First-principles data

With r²SCAN, we obtain for Lu substituting for Ti (15-fold site) in Ti5Ge3 [P63/mcm] (1 in 20) a cell parameter a of 7.573 Å, a c-axis lattice parameter of 5.232 Å, an average distance from the dopant site to its 15 nearest neighbors of 3.103 Å and a relative change in mean atomic volume of 1.732 %.

Calculations on the point defect As$_{\mathrm{O}}$ in rhombohedral NbKO$_{3}$ [R3m, #160] (1 in 21) with r²SCAN yield a cell parameter a of 6.082 Å, a c-axis lattice parameter of 7.242 Å, an average distance from the dopant site to its 2 nearest neighbors of 2.595 Å and a relative change in mean atomic volume of 10.25 %.

Calculations on the point defect B$_{\mathrm{Li}}$ in alpha-Li$_{2}$O (1 in 32) with r²SCAN yield a cell parameter a of 4.650 Å, an average distance from the dopant site to its 4 nearest neighbors of 1.989 Å and a relative change in mean atomic volume of 5.137 %.

Experimentally, TaTe4 (P4/mcc) has a = 6.51, c = 6.81 Å (powder X-ray diffraction). With r²SCAN, we obtain for tetragonal tantalum telluride TaTe$_{4}$ [P4/mcc, #124] a cell parameter a of 6.631 Å and a c-axis lattice parameter of 6.916 Å.

Calculations on Ge substituting for Al (site 1 of 3) in Rh6NiAl5 [Cmmm] (1 in 15) with PBEsol yield a cell parameter a of 4.182 Å, a lattice constant b of 12.56 Å, a c-axis lattice parameter of 5.927 Å, an average distance from the dopant site to its 8 nearest neighbors of 2.542 Å and a relative change in mean atomic volume of 0.151 %.

Calculations on Mg3Y3AgCuZn [P-6] with r²SCAN yield a cell parameter a of 7.538 Å and a c-axis lattice parameter of 4.116 Å.

Calculations on the point defect Cl$_{\mathrm{Se}}$ (next to 2 Cu and 2 Rh) in monoclinic copper rhodium selenide Cu$_{2}$RhSe$_{4}$ [P2/m, #10] (1 in 16) with r²SCAN yield a cell parameter a of 6.057 Å, a lattice constant b of 3.799 Å, a c-axis lattice parameter of 6.754 Å, an average distance from the dopant site to its 4 nearest neighbors of 2.675 Å and a relative change in mean atomic volume of 2.195 %.

Calculations on Si substituting for Al (site 1 of 4) in Ga4Al4N7As [Cm] (1 in 8) with r²SCAN yield a cell parameter a of 21.99 Å, a lattice constant b of 3.249 Å, a c-axis lattice parameter of 5.650 Å, an average distance from the dopant site to its 4 nearest neighbors of 1.800 Å and a relative change in mean atomic volume of 0.531 %.

Calculations on Sn substituting for Ga (8-fold site) in La2Pt4PdGa3 [C222] (1 in 9) with r²SCAN yield a cell parameter a of 5.846 Å, a lattice constant b of 5.854 Å, a c-axis lattice parameter of 11.47 Å, an average distance from the dopant site to its 8 nearest neighbors of 2.885 Å and a relative change in mean atomic volume of 1.064 %.

With r²SCAN, we obtain for Be2Si2PAs3 [C2] a cell parameter a of 11.77 Å, a lattice constant b of 5.283 Å, a c-axis lattice parameter of 5.276 Å and a lattice parameter β (conventional cell) of 116.5 deg.

With r²SCAN, we obtain for the point defect Cl$_{\mathrm{S}}$ (site 2 of 5) in monoclinic Pb$_{8}$S$_{5}$Se$_{3}$ [Pm, #6] (1 in 10) a cell parameter a of 7.412 Å, a lattice constant b of 4.304 Å, a c-axis lattice parameter of 14.22 Å, an average distance from the dopant site to its 6 nearest neighbors of 3.116 Å and a relative change in mean atomic volume of 0.922 %.

Calculations on tetragonal AlAgSiS$_{4}$ [I-4, #82] with r²SCAN yield a cell parameter a of 5.719 Å and a c-axis lattice parameter of 9.433 Å.

With r²SCAN, we obtain for Li2CdGeS4 [Fmm2] a cell parameter a of 7.830 Å, a lattice constant b of 7.842 Å, a c-axis lattice parameter of 11.01 Å, a D$_{calc}$ of 3.213 g/cm³, an average nearest-neighbor distance of 2.311 Å and an average nearest-neighbor distance around Cd (CN = 4) of 2.564 Å.

With r²SCAN, we obtain for tetragonal intermetallic Pt$_{2}$NiCuAl$_{4}$ [P4mm, #99] a cell parameter a of 2.960 Å, a c-axis lattice parameter of 12.21 Å, a D$_{calc}$ of 9.627 g/cm³, an average nearest-neighbor distance of 2.568 Å and an average nearest-neighbor distance around Pt (CN = 8) of 2.647 Å.

Calculations on the point defect Co$_{\mathrm{Zn}}$ (site 1 of 2) in monoclinic zinc tantalum oxide Zn$_{3}$Ta$_{2}$O$_{8}$ [C2/c, #15] (1 in 6) with r²SCAN yield a cell parameter a of 8.889 Å, a lattice constant b of 8.450 Å, a c-axis lattice parameter of 9.495 Å, an average distance from the dopant site to its 4 nearest neighbors of 1.955 Å and a relative change in mean atomic volume of -0.131 %.

Calculations on trigonal scandium tantalum niobium carbide ScTa$_{5}$Nb$_{10}$C$_{8}$ [P3m1, #156] (middle pair) with r²SCAN yield a cell parameter a of 6.264 Å, a c-axis lattice parameter of 19.95 Å and a minimum distance between the two scandium atoms of 5.011 Å.